Computed values

OSn (Cmce), optimized starting from the Cmc2_1 phase by DFT-HSE06 → calculated bandgap energy 1.90 eV [experiment: OSn (P4/nmm): band gap 0.7 eV (indirect, approximate)]
ordered Cd0.5Zn0.5Se (Cm) by DFT-HSE06 → calculated bandgap energy 1.81 eV [experiment: Cd0.5Zn0.5Se (alloy, F-43m): band gap 2.1 eV (experimental value quoted from Adachi's 2009 compilation)]
Cu2GaAlTe4 (I-4), +1% biaxial strain in the (001) plane by DFT-PBE → calculated bandgap energy 0.62 eV [experiment: Cu2GaAlTe4 (alloy, I-42d): band gap 1.42 eV (nanostructure)]
ordered Sn0.25Si0.75C (P-43m), uniaxial [111] strain of +0.5% by DFT-PBE → calculated bandgap energy 1.72 eV
PbI2, sheet by HSE06@PBE → calculated bandgap energy 3.20 eV
C3N3Nb4Zr2 (P3m1), biaxially strained by +2.4% in the (10-10) plane by DFT-PBEsol → calculated bandgap energy 0.00 eV
Ge2O7Y2 (C2/m), fixed Y2Si2O7 cell by DFT-PBE → calculated bandgap energy 4.43 eV
ordered Sn0.5Ge0.5S (Pmc21) by PBE0@PBE → calculated bandgap energy 1.89 eV
CdMg3O8Zn4 (Pm), +3% [001]/[010] shear strain by r²SCAN+D3(BJ) → calculated bandgap energy 1.67 eV
HfO4Si (Cmmm) by GW (G₀W₀@PBEsol) → calculated bandgap energy 3.76 eV [experiment: HfO4Si (amorphous): band gap 6.0 eV]
ScInN2 (P4/mmm) by DFT-HSE06 → calculated bandgap energy 1.66 eV
C2HgTl2 (P-3m1) by DFT (LDA) → calculated bandgap energy 0.00 eV
C2SiTi (P63mc) by SCAN → calculated bandgap energy 1.21 eV
WO2 (P63/mmc) by HSE06+D3(BJ) → calculated bandgap energy 1.64 eV
W3Ta4 (R-3m) by DFT-PBE → calculated bandgap energy 0.00 eV
HfSe2, nanosheet by DFT-PBE → calculated bandgap energy 0.64 eV
NbO2 (P42/mnm), on the lattice of IrO2 by DFT-PBE → calculated bandgap energy 0.00 eV [experiment: unstrained NbO2 (I41/a): band gap 0.88 eV]
LiNaNbS6Sb (R3), uniaxial [0001] strain of +1.5% by HSE06@PBE → calculated bandgap energy 1.36 eV
AlCdTe4Tl (I-4) by HSE06@PBE → calculated bandgap energy 1.04 eV
half-Heusler FeSbTa by DFT-HSE06 → calculated bandgap energy 1.61 eV [experiment: band gap 0.53 eV (room-temperature FTIR reflectance)]
ordered Hf0.8Zr0.2N (I4/m), biaxially strained by +1.6% in the (001) plane by DFT-PBEsol → calculated bandgap energy 0.00 eV
Pb2SSe (R-3m) by PBE0 → calculated bandgap energy 1.35 eV [experiment: PbS0.5Se0.5 (alloy, Fm-3m): band gap 0.33 eV (300 K)]
In5AlP6 (Pm), +2% biaxial strain in the (001) plane, other dimensions held by HSE06@PBE → calculated bandgap energy 1.17 eV
P2Zr (Pnma), uniaxial [010] strain of -0.5% by DFT (LDA) → calculated bandgap energy 0.00 eV
Al2GaN4Y (P-42m), uniaxial [001] strain of -1% by HSE06@PBE → calculated bandgap energy 3.11 eV
AlGaNd2O6 (R-3), under an applied pressure of 15 GPa by PBE0 → calculated bandgap energy 6.16 eV
cubic double perovskite Ba2BiO6Ta by GW (G₀W₀@PBE) → calculated bandgap energy 3.59 eV [experiment: Ba2BiO6Ta (R-3): band gap 3.2 eV (film, 40 nm, optical absorption)]
W2MoS5Se, sheet, -0.5% uniaxial strain along a shortest lattice vector by HSE06@PBE → calculated bandgap energy 2.32 eV
As2Mn2Sr (P-3m1), magnetic ordering: ferromagnetic by DFT-HSE06 → calculated bandgap energy 0.00 eV
wurtzite MgTe (P63mc), +0.8% biaxial strain in the (11-20) plane by GW (G₀W₀@PBE) → calculated bandgap energy 3.47 eV [experiment: unstrained MgTe (β, wurtzite, P63mc): band gap 3.49 eV (direct)]
BiNa6P (R-3m), biaxially strained by +1.2% in the (0001) plane by DFT-HSE06 → calculated bandgap energy 0.46 eV
InSbSeTe2 (R3m), fixed BiSbSeTe2 cell by PBE+D3(BJ) (remark: doubtful: the gap is so narrow that the bands may be crossed or inverted) → calculated bandgap energy 0.12 eV